First-principles data

- Cl3FRb2V in Immm, (100)-oriented surface, thickness t = 6.3 Å: HSE06 (remark: not the ground state) avg. NN distance rNN 2.595 Å, height difference between the highest and lowest nuclei in the film 4.663 Å, shortest interatomic distance 2.011 Å
- Al2Cs2P2S in C2/m, (010)-oriented surface, thickness t = 5.9 Å: WC (remark: doubtful: it includes the strain energy of another functional's geometry) surface energy σ 0.49 J/m²
- tetragonal F3KMn in I4/mcm, Au_Mn, 1/8 substitution: MS-PBEl calculated largest spacing between adjacent energy levels near the Fermi level 1.242 eV, calculated electronic gap between occupied and empty levels 0.000 eV
- Fr2I4Sn in I4/mmm, (001)-oriented surface, thickness t = 9.6 Å: HSE12s calculated band-gap energy 1.32 eV
- Ca6CoMn2NiO12 in R32: r²SCAN0 (remark: not the ground state) max. atomic spin moment ms 2.957 μ_B
- Al2Ni10SSe3 in Amm2: r²SCAN+rVV10 calculated density 6.694 g/cc, avg. NN distance rNN 2.312 Å, length of lattice vector a 5.001 Å, b-axis length 5.001 Å, lattice constant c 18.05 Å, mean separation ⟨d⟩ between selenium and its 4 closest neighbors 2.307 Å
- Al2GaMn in I4/mmm, (100)-oriented surface, thickness t = 7.5 Å: r2SCAN magnetic moment per atom 0.80 μ_B/atom
- Br12CsPb4Rb3 in Im-3m: PET-OMAD-S (machine-learned potential) max. Γ phonon freq. (computed cell) 164.9 1/cm
- chalcopyrite CuGaTe2 in I-42d: WC calculated largest spacing between adjacent energy levels near the Fermi level 0.336 eV, calculated electronic gap between occupied and empty levels 0.336 eV; vs measured: band gap 1.24 eV (at about 300 K)
- Pb2Si in Fm-3m: r2SCAN (remark: doubtful) density of states N(E) averaged over approximately EF ± 0.4 eV 0.454 states/eV per atom
- GeSi3Sr2Zn4 in P-4m2, H_i^{0}, 30-atom supercell, elemental reference states: HSE06 (remark: doubtful: it includes the strain energy of another functional's geometry) defect formation enthalpy ΔHf 0.56 eV
- Al5Ba2InMn2 in I4/mmm: PBEsol shear sound speed (polycrystalline) 3.118 km s⁻¹, Debye temperature derived from elastic moduli 368.2 K
- O9Si2SnZn3 in C2: PBEsol average volume per atom 14.2 Å³ per atom
- La5Ru3Ga2 in I213, Zn substituting for Ga, 1 in 8: SevenNet-0 (machine-learned potential) substitution energy 0.63 eV
- LaY2ScIn4 in R-3m, (10-10) surface, 7.6 Å film: LDA density of states N(E) averaged over approximately EF ± 0.2 eV 0.832 states/eV per atom
- Cu2FrRbTe2 in Cm, (010)-oriented surface, thickness t = 4.3 Å: r²SCAN+rVV10 surface energy σ 0.52 J/m²
- Ga3LaPt in I4mm, (100)-oriented surface, thickness t = 6.5 Å: HISS density of states N(E) averaged over approximately EF ± 0.2 eV 0.484 states/eV per atom
- BiISe in P2_1/m, two-dimensional structure, number of layers: 2: LAK ionization potential (IP) 6.27 eV; vs measured: BiISe (Pnma): ionisation energy 6.3 eV (approximate; BiOI contamination observed on sample surface)
- NpAl3 in Pm-3m, neutral Al vacancy, 32-atom cell: r2SCAN (remark: doubtful: the cells may be in different spin or electronic states, so their differences needn't come from the stated change) net magnetic moment of the simulation cell (spin only) 0.416 μ_B
- AgPtRu2 in R3m, (11-20)-oriented surface, thickness t = 6.8 Å: BEEF-vdW (remark: doubtful: it includes the strain energy of another functional's geometry) surface energy σ 2.01 J/m²
- S8Ta5, two-dimensional structure: r2SCAN vacuum work function 5.92 eV
- TiTaNiAu in P4mm, Co substituting for Ni, 1 in 8: HSE06 (remark: doubtful: it includes the strain energy of another functional's geometry) substitution energy 0.98 eV
- Ca2ScBiO6 in P21/c, Sn substituting for Bi, 1 in 4: r²SCAN+D3(BJ) net magnetic moment of the simulation cell (spin only) 1 μ_B, max. atomic spin moment ms 0.166 μ_B
- AsAuCuK4P in Cm: PBEsol average volume per atom 27.0 Å³ per atom